First-principles data

β-antimony dioxide
functional: GGA-PBEsol
minimum distance between any two atoms: 1.993 Å

AgTaO3 (space group R-3c)
functional: PET-OMat-S (machine-learned potential)
V/N: 12.4 Å3/atom
observed: AgTaO3 (R3c): volume 12.10 Å³/atom (diffraction)

monoclinic Mo3ReS5Te2Se (space group Pm)
functional: DFT-LDA
calculated bandgap energy: 0.00 eV

monoclinic disilver carbonate
functional: GGA-PBEsol
V/N: 12.3 Å3/atom
observed: volume 12.57 Å³/atom (diffraction)

Al3In (space group Pm-3m)
functional: rSCAN
N(E) within ~0.4 eV of EF: 0.405 states/eV per atom
mixing energy relative to Al and In in the Fm-3m structure: 172.5 meV per atom

orthorhombic ordered Ge0.5Si0.5O2 (space group C2221), neutral vacancy on the O sublattice (VO) (site 1 of 2), 24-atom simulation cell
functional: HSE06@PBE
calculated largest Eg near the Fermi energy: 6.210 eV
calculated energy gap between occupied and unoccupied states: 6.210 eV

rhombohedral ordered Ga0.5Al0.5P (space group R3m), Ge atom occupying a P lattice site (GeP) (next to 1 Al and 3 Ga), biaxially strained by +4.5% in the (0001) plane ({111} in cubic notation), substituted fraction 1/14
functional: r²SCAN
total spin moment per cell: 0.926 Bohr magnetons
largest on-site spin moment: 0.100 Bohr magnetons

WC-type niobium(III) nitride, (11-20)-oriented surface, slab thickness = 4.4 Å
functional: GGA-PBEsol
work function Φ: 3.88 eV
observed: NbN (phase not stated): work function 3.92 eV

trigonal ordered MoS1.5Te0.5 (space group P3m1), neutral vacancy on the S sublattice (VS) (site 3 of 3), 24-atom simulation cell
functional: r²SCAN+D3(BJ)
avg. 1NN radial relaxation around the defect (+ outward, − inward): -0.030 Å
max. displacement of host atoms: 0.039 Å

rhombohedral ordered GaSe0.5S0.5 (space group R3m), freestanding sheet, 2-layer
functional: HSE06@PBE
remark: doubtful
E_vac − E_VBM: 6.42 eV

BaLi2GeS4 (space group I-42m), neutral S vacancy, 32-atom cell
functional: HSE06@PBE
calculated largest Eg near the Fermi energy: 2.476 eV
calculated energy gap between occupied and unoccupied states: 2.476 eV
observed: undoped BaLi2GeS4 (tetragonal, I-42m): band gap 3.66 eV

zinc-blende ZnS (space group F-43m)
functional: GGA-PBEsol
V/N: 19.2 Å3/atom
observed: volume 20.51 Å³/atom (diffraction)

C, B substituting for C in a sheet, 3.12% B
functional: HSE
total spin moment per cell: 1 Bohr magnetons
largest on-site spin moment: 0.129 Bohr magnetons

monoclinic ordered Ta0.6Nb0.4C (space group C2/m), neutral vacancy on the Nb sublattice (VNb), 30-atom simulation cell
functional: r²SCAN
N(E) within ~0.4 eV of EF: 0.262 states/eV per atom

chalcopyrite CuInS2 (space group I-42d), Sc substituting for In, 1 in 8
functional: GGA-PBE
calculated largest Eg near the Fermi energy: 0.230 eV
calculated energy gap between occupied and unoccupied states: 0.230 eV
observed: undoped CuInS2 (I-42d): band gap 1.53 eV (bulk)

2H-SnS2 (space group P-3m1), In substituting for Sn, 1 in 9
functional: r²SCAN+rVV10
calculated energy gap between occupied and unoccupied states: 0.000 eV

Nb4VC2N3 (space group P-6m2), Ti substituting for V, 1 in 4
functional: TPSS
N(E) within ~0.4 eV of EF: 0.489 states/eV per atom
total spin moment per cell: 0.041 Bohr magnetons
largest on-site spin moment: 0.008 Bohr magnetons

tantalum iridium tetratelluride, Nb atom occupying a Ta lattice site (NbTa) in a sheet, dopant: Nb, 25%
functional: r²SCAN
z_max − z_min of the atomic positions: 4.001 Å
average nearest-neighbor distance at the 8-coordinate dopant site: 2.892 Å
relative change in area per atom: -0.047 %

AuCu3-type ScIn3 (space group Pm-3m), (111) surface, 7.7 Å film
functional: GGA-PBE
work function Φ: 4.02 eV

monoclinic lithium nitride hydride (space group C2/c), C atom occupying a N lattice site (CN), substituted fraction x = 1/4
functional: HSE06+D3(BJ)
calculated energy gap between occupied and unoccupied states: 1.056 eV
total spin moment per cell: 1 Bohr magnetons
largest on-site spin moment: 0.457 Bohr magnetons

orthorhombic barium metatitanate, Cs atom occupying a Ba lattice site (CsBa), 1-in-6 doping, with +1% equibiaxial strain parallel to (001)
functional: GGA-PBE
remark: doubtful: it includes the strain energy of another functional's geometry
substitutional energy: 5.45 eV

β-GaAlO3 (space group C2/m)
functional: GGA-PBEsol
calculated bandgap energy: 3.05 eV
observed: GaAlO3 (alloy, R-3c): band gap 6.45 eV (film, XPS energy-loss onset)

rhombohedral ordered CdS0.5Se0.5 (space group R-3m), neutral vacancy on the Se sublattice (VSe), 28-atom simulation cell
functional: GGA-PBE
avg. 1NN radial relaxation around the defect (+ outward, − inward): 0.175 Å
max. displacement of host atoms: 0.178 Å

trigonal Al2NP (space group P3m1), (11-20)-oriented surface, slab thickness = 6.9 Å
functional: r²SCAN
electron affinity χ: 3.50 eV